optB88-vdW run on Au10InSn (space group C2/m) finished: computed band gap = 0.00 eV
DFT (PBEsol) run on Sr3CaSiGeO8 (space group C2) finished: computed band gap = 3.69 eV
HSE06 hybrid DFT run on RaPbTeO6 (space group P312) finished: computed band gap = 3.19 eV
revM06 run on LiBa2AgP2 (space group P-6m2), on the lattice of LiBa2AgAs2 finished: computed band gap = 2.53 eV
PBEsol+DMFT run on RbCrS2 (space group R3m) finished: computed band gap = 1.77 eV
HSEsol run on Ag2Se (space group Cmcm), on the lattice of Ag2S finished: computed band gap = 1.58 eV; vs lab value: unstrained Ag2Se (P212121): band gap 0.08 eV (293 K)
DFT-LDA run on WPt2Ni (space group I4/mmm) finished: computed band gap = 0.00 eV
HSE06 hybrid DFT run on InPS3Se (space group P1), +3% uniaxial strain along [001] finished: computed band gap = 3.16 eV
HSE06 hybrid DFT run on TiMnIrSn (space group F-43m) finished: computed band gap = 1.26 eV
WC run on Mg2PbS3 (space group P-3m1) finished: computed band gap = 1.16 eV
SCAN+rVV10 run on FrAu3S2 (space group P-3m1), fixed FrAg3S2 cell finished: computed band gap = 1.63 eV
SCAN run on Cd2NF (space group I41/amd) finished: computed band gap = 0.00 eV; vs lab value: Cd2NF (alloy, Fm-3m): optical gap 2.48 eV (298 K, UV-vis diffuse reflectance)
HSE06 hybrid DFT run on Ca8Cd3Ag (space group P422), fixed Ca8Zn3Ag cell finished: computed band gap = 0.00 eV
HSE06+D3(BJ) run on Y5N4 (space group R-3m) finished: computed band gap = 0.00 eV
DSH run on BaSrMo2O8 (space group Pm), biaxially strained by -1.6% in the (100) plane finished: computed band gap = 7.64 eV; vs lab value: BaSrMo2O8 (alloy, I41/a): band gap 4.71 eV (nanostructure, UV-visible absorption)
r²SCAN+D3(BJ) run on InSbSSe2 (space group P3m1), shear strain of +3% between the [11-20] and [1-100] directions finished: computed band gap = 0.66 eV
DFT (PBEsol) run on MgHg3ZnTe5 (space group R3m), under uniaxial strain of -1.2% in the [11-20] direction finished: computed band gap = 0.00 eV
DD-RSH-CAM run on HgGa2S2Se2 (space group C2), at 2 GPa finished: computed band gap = 2.59 eV
HSEsol run on V6Nb (space group R-3) (remark: doubtful: it relaxed to a cell whose proportions differ from the given one's by over 8%) finished: computed band gap = 0.00 eV
HSE06 hybrid DFT run on PbSbO2I (space group P21/m) finished: computed band gap = 3.04 eV; vs lab value: PbSbO2I (alloy, I4/mmm): band gap 2.48 eV (UV/Vis diffuse reflectance)
DFT-LDA run on antifluorite Mg2Si, +2% (111) biaxial strain, out-of-plane dimension fixed (remark: doubtful: the gap is so narrow that the bands may be crossed or inverted) finished: computed band gap = 0.09 eV; vs lab value: unstrained Mg2Si (antifluorite, Fm-3m): band gap 0.77 eV (0 K, indirect)
v2-sregTM run on ZnIn2Te4 (space group P-42m) finished: computed band gap = 1.04 eV; vs lab value: ZnIn2Te4 (β, chalcopyrite type): band gap 1.4 eV
DD-r²SCANH run on C (space group Fd-3m) finished: computed band gap = 5.59 eV; vs lab value: band gap 5.5 eV (diamond, 300 K)
HSE06 hybrid DFT run on Ca2MoO5 (space group C2), at 6 GPa finished: computed band gap = 4.50 eV
HSE06 hybrid DFT run on PbSiC3 (space group R-3m) finished: computed band gap = 0.00 eV
HISS run on Ni2In (space group Fd-3m) finished: computed band gap = 0.00 eV
DFT (PBEsol) run on InGa3P4 (space group P3m1), -3.6% (10-10) biaxial strain, out-of-plane dimension fixed finished: computed band gap = 0.64 eV
DD-r²SCANH run on LiNbO3-type ZnSnO3 (space group R3c), +4.5% uniaxial strain along [1-100] finished: computed band gap = 3.85 eV; vs lab value: unstrained ZnSnO3 (R3c): band gap 3.4 eV
DFT (PBEsol) run on BaZrAs2 (space group P63/mmc) finished: computed band gap = 0.00 eV
B3PW91 run on CsKAg2O4 (space group C2), biaxially strained by -2% in the (001) plane finished: computed band gap = 3.12 eV
WC run on Zn2Al (space group P-3m1) finished: computed band gap = 0.00 eV
HSE06 hybrid DFT run on Ir4SbAs3Se4 (space group R3) finished: computed band gap = 2.01 eV